{"formula": "B2 ZnGd", "observed": "saturation moment per atom 3.68 μB (CsCl-type cubic, 5 K, SQUID magnetometry)", "xc": "DFT-LDA", "total magnetic moment per atom [μB/atom]": 3.67}
{"formula": "wurtzite AlN", "sg": "P6₃mc, #186", "observed": "volume 10.43 Å³/atom (diffraction)", "xc": "DFT-LDA", "volume per atom [Å^3/atom]": 10.3}
{"formula": "GeSi5N8", "sg": "Pm", "case": "-1.5% biaxial strain in the (001) plane", "xc": "revPBE", "hole effective mass (harmonic mean over directions) [mₑ]": 1.132}
{"formula": "Ta2W2S5Te3", "sg": "Cm", "xc": "r2SCAN+D3(BJ)-ATM", "remark": "doubtful", "DOS within ~0.4 eV of EF [states/eV per atom]": 0.418}